Q: What does r2SCAN give for Ag$_2$Cu$_4$GaSn (space group No. 38) ((010) in-plane biaxial strain of +2%)?
A: The N(E) within ~0.2 eV of E$_F$ is 0.261 states/eV per atom, the E$_{strained}$ − E$_{unstrained}$ is 2.537 meV per atom and the average in-plane normal stress (+ tensile, − compressive) is 1.100 GPa.

Task: estimate the PBEsol result for CoPd (space group No. 166) (under 4.5 GPa).
Answer: N(E) within ~0.2 eV of E$_F$ 1.064 states/eV per atom, mean magnitude of the group velocity on the Fermi surface 3.626 10⁵ m/s, spin polarization near the Fermi level -73.41 % and max. atomic spin moment m$_s$ 1.866 μ_B
Measurements on Co0.5Pd0.5 (alloy, Fm-3m) at ambient pressure find an ordered moment of 1.97 μB (for Co, magnetic diffuse neutron scattering).

Task: estimate the r2SCAN result for TaC (space group R3m).
Answer: N(E) within ~0.2 eV of E$_F$ 0.324 states/eV per atom and mean magnitude of the group velocity on the Fermi surface 3.157 10⁵ m/s

Q: What does LDA give for NbMo3C2N2 (space group Pm) (-2.4% biaxial strain in the (010) plane)?
A: The N(E) within ~0.2 eV of E$_F$ is 0.282 states/eV per atom, the E$_{strained}$ − E$_{unstrained}$ is 31.39 meV per atom and the average in-plane normal stress (+ tensile, − compressive) is -20.57 GPa.

Q: What does PBE give for WC-type CMo (under 10 GPa)?
A: The N(E) within ~0.2 eV of E$_F$ is 0.206 states/eV per atom, the mean magnitude of the group velocity on the Fermi surface is 5.773 10⁵ m/s and the enthalpy difference with respect to the NiAs-type structure is -163.1 meV per atom.

Q: What does LDA give for Co$_2$Ta (space group No. 227)?
A: The N(E) within ~0.2 eV of E$_F$ is 1.486 states/eV per atom, the spin polarization near the Fermi level is -3.26 % and the max. atomic spin moment m$_s$ is 0.087 μ_B.

Task: estimate the PBEsol result for Hf3MoN2 (space group Amm2).
Answer: N(E) within ~0.2 eV of E$_F$ 0.487 states/eV per atom

Task: estimate the PBEsol result for HfNb2CN2 (space group P3m1) (+6.75% shear strain between [1-100] and [0001]).
Answer: N(E) within ~0.2 eV of E$_F$ 0.388 states/eV per atom, E$_{strained}$ − E$_{unstrained}$ 36.22 meV per atom and shear stress component 15.68 GPa

Q: What does PBE give for H$_4$NiPtTl$_4$ (space group No. 123)?
A: The N(E) within ~0.2 eV of E$_F$ is 0.224 states/eV per atom.

Task: estimate the PW91 result for CuW (space group No. 129).
Answer: N(E) within ~0.2 eV of E$_F$ 0.523 states/eV per atom and mean magnitude of the group velocity on the Fermi surface 4.053 10⁵ m/s

Q: What does r2SCAN give for LiCa2Ga (space group Fm-3m)?
A: The N(E) within ~0.2 eV of E$_F$ is 0.492 states/eV per atom, the mean magnitude of the group velocity on the Fermi surface is 3.561 10⁵ m/s, the Hill-averaged shear modulus G$_H$ is 23.64 GPa, the VRH-averaged elastic modulus E is 56.38 GPa, the c$_{11}$ is 51.74 GPa and the c$_{12}$ is 19.96 GPa.

Q: What does PBE give for CrN$_2$Zr (space group No. 123)?
A: The N(E) within ~0.2 eV of E$_F$ is 0.369 states/eV per atom, the mean magnitude of the group velocity on the Fermi surface is 5.469 10⁵ m/s, the spin polarization near the Fermi level is 27.31 %, the Hill-averaged shear modulus G$_H$ is 147.0 GPa, the VRH-averaged elastic modulus E is 362.6 GPa and the c$_{11}$ is 436.0 GPa.

Task: estimate the LDA result for MoNbS$_4$ (space group No. 187) (uniaxial [1$\bar{1}$00] strain of -0.5%).
Answer: N(E) within ~0.2 eV of E$_F$ 0.423 states/eV per atom

Q: What does PW91 give for Cu$_3$KMnS$_4$ (space group No. 215)?
A: The N(E) within ~0.2 eV of E$_F$ is 0.612 states/eV per atom, the spin polarization near the Fermi level is 100 % and the max. atomic spin moment m$_s$ is 2.566 μ_B.

Q: What does LDA+SOC give for CdCu$_3$Mg$_2$Sb$_4$ (space group No. 111)?
A: The N(E) within ~0.2 eV of E$_F$ is 0.400 states/eV per atom.

Task: estimate the PBEsol result for Ga$_2$Sr (space group No. 191) (uniaxial [1$\bar{1}$00] strain of +1.6%).
Answer: N(E) within ~0.2 eV of E$_F$ 0.464 states/eV per atom, mean magnitude of the group velocity on the Fermi surface 5.333 10⁵ m/s, E$_{strained}$ − E$_{unstrained}$ 2.061 meV per atom and tension-positive uniaxial stress 1.685 GPa

Q: What does optB88-vdW give for Hg$_2$PdZn (space group No. 25) (+3% biaxial strain in (001), no Poisson relaxation)?
A: The N(E) within ~0.2 eV of E$_F$ is 0.385 states/eV per atom and the average in-plane normal stress (+ tensile, − compressive) is 3.767 GPa.

Task: estimate the PBEsol result for TaTi (space group No. 156) (under 3 GPa).
Answer: N(E) within ~0.2 eV of E$_F$ 1.421 states/eV per atom

Task: estimate the PBE result for a sheet of CrMoO6.
Answer: N(E) within ~0.2 eV of E$_F$ 0.148 states/eV per atom

Task: estimate the WC result for Al$_2$CGeMg (space group No. 156) (under 1.5 GPa).
Answer: N(E) within ~0.2 eV of E$_F$ 0.163 states/eV per atom

Q: What does r2SCAN give for C$_3$Nb$_2$Ta (space group No. 71) (keeping the TaNb$_2$N$_3$ lattice)?
A: The N(E) within ~0.2 eV of E$_F$ is 0.303 states/eV per atom.

Q: What does r2SCAN give for O$_2$Ru (space group No. 136) ((001) in-plane biaxial strain of +2.4%)?
A: The N(E) within ~0.2 eV of E$_F$ is 0.571 states/eV per atom and the average in-plane normal stress (+ tensile, − compressive) is 9.387 GPa.

Task: estimate the revPBE result for NiCuAl4 (space group Cmmm).
Answer: N(E) within ~0.2 eV of E$_F$ 0.346 states/eV per atom

Q: What does PBEsol give for HfCoB2 (space group I-4m2)?
A: The N(E) within ~0.2 eV of E$_F$ is 0.699 states/eV per atom.

Task: estimate the SCAN result for HfN$_4$Ti$_3$ (space group No. 166) (uniaxial [0001] strain of +2%).
Answer: N(E) within ~0.2 eV of E$_F$ 0.372 states/eV per atom

Q: What does RPBE+SOC give for BiZn$_2$ (space group No. 191) (remark: doubtful)?
A: The N(E) within ~0.2 eV of E$_F$ is 0.474 states/eV per atom.

Q: What does PBE give for Cu$_3$S$_4$Zn (space group No. 99) (keeping the CdCu$_3$S$_4$ lattice)?
A: The N(E) within ~0.2 eV of E$_F$ is 0.368 states/eV per atom.

Q: What does LDA give for bcc Sb?
A: The N(E) within ~0.2 eV of E$_F$ is 0.605 states/eV per atom, the mean magnitude of the group velocity on the Fermi surface is 14.63 10⁵ m/s and the energy per atom referenced to the R$\bar{3}$m structure is 244.3 meV per atom.

Q: What does PBE give for Cr$_3$Si (space group No. 223) (+6.75% shear deformation between [110] and [001])?
A: The N(E) within ~0.2 eV of E$_F$ is 0.691 states/eV per atom.

Task: estimate the PBE result for rocksalt NNb.
Answer: N(E) within ~0.2 eV of E$_F$ 0.439 states/eV per atom and mean magnitude of the group velocity on the Fermi surface 8.734 10⁵ m/s

Task: estimate the PBEsol result for rocksalt CrN (space group No. 225) (remark: not the ground state).
Answer: N(E) within ~0.2 eV of E$_F$ 1.162 states/eV per atom, mean magnitude of the group velocity on the Fermi surface 2.500 10⁵ m/s, spin polarization near the Fermi level 55.76 % and max. atomic spin moment m$_s$ 1.834 μ_B
When CrN (Fm-3m) is measured, the ordered moment is 2.4 μB (for Cr, in the orthorhombic phase below the Néel point, by neutron diffraction).

Task: estimate the PBE result for SnSiGe2 (space group P-4m2) (remark: doubtful).
Answer: N(E) within ~0.2 eV of E$_F$ 0.024 states/eV per atom